Calculations on Tl2O3 (space group Ia-3) with r2SCAN yield an E_f of -0.78 eV/atom. Experimentally, it has a formation enthalpy of -394.6 kJ/mol (298.15 K).
With r²SCANh, we obtain for cubic perovskite TlMnCl3 (space group Pm-3m) an E_f of -1.54 eV/atom.
With diffusion Monte Carlo, we obtain for cubic disodium tungstate (on the r2SCAN structure) an energy required to separate the solid into free neutral atoms of 5.30 eV/atom.
Calculations on corundum-type vanadium trioxide (space group R-3c) with LAK yield a volume of 10.4 Å³ per atom. Experiment gives it a volume of 9.86 Å³/atom (diffraction).
Calculations on rock-salt lithium fluoride with r²SCAN0 yield an elastic stiffness c33 of 147 GPa, an elastic stiffness c44 of 70.9 GPa and an elastic stiffness c66 of 70.9 GPa. In experiments on it, the C44 is 62.8 GPa (NaCl type, single crystal).
With r2SCAN, we obtain for scheelite-type calcium molybdate (space group I4_1/a) a unit-cell edge length a of 5.227 Å and a lattice constant c of 11.380 Å. Experimentally, it has a = 5.24, c = 11.46 Å (H0_4).
With vdW-DF-cx, we obtain for calcite-type VBO3 (space group R-3c) an E_f of -2.41 eV/atom.
Calculations on hexagonal cadmium selenide with PBE+D3 (remark: without LO-TO splitting) yield a maximum zone-center phonon frequency (no LO-TO splitting) of 185 cm-1.
With RPBE, we obtain for BaNd2ZnO5 (space group I4/mcm) a unit-cell edge length a of 6.887 Å and a lattice constant c of 11.797 Å. In the lab, BaNd2ZnO5 (I4/mcm) shows a = 6.763, c = 11.542 Å (300 K, neutron and synchrotron X-ray powder diffraction).
With RPBE, we obtain for NbPt3 (space group P21/m) an E_f of -0.66 eV/atom.
With PBE0, we obtain for MnP-type palladium monogermanide (space group Pnma) a volume of 16.0 Å³ per atom. Experiment gives it a volume of 15.75 Å³/atom (diffraction).
With r2SCAN, we obtain for L12 FeNi3 (space group Pm-3m) an elastic stiffness c33 of 296 GPa, an elastic stiffness c44 of 146 GPa and an elastic stiffness c66 of 146 GPa. As measured, FeNi3 (Pm-3m) has a C44 of 123 GPa (rectangular parallelepiped resonance).
Calculations on quartz-type gallium orthoarsenate with PBE0 yield an elastic stiffness c33 of 87.9 GPa, an elastic stiffness c44 of 31.0 GPa and an elastic stiffness c66 of 18.2 GPa. Experimentally, GaAsO4 (P3121) has a C33 of 103.5 GPa (single crystal, Brillouin spectroscopy), a C44 of 30.7 GPa (single crystal, Brillouin spectroscopy) and a C66 of 19.12 GPa (single crystal, Brillouin spectroscopy).
With AM05, we obtain for LaOs2 (space group P6_3/mmc) an Os spin magnetic moment ms of 0.00 Bohr magnetons.
Calculations on RbY(TeO3)2 (space group Pnma) with revPBE+D3 yield a volume of 18.0 Å³ per atom. As measured, it has a volume of 17.90 Å³/atom (298 K, diffraction).
With HSE06, we obtain for α-LiAlSi2O6 a calculated VBM–CBM gap of 7.54 eV.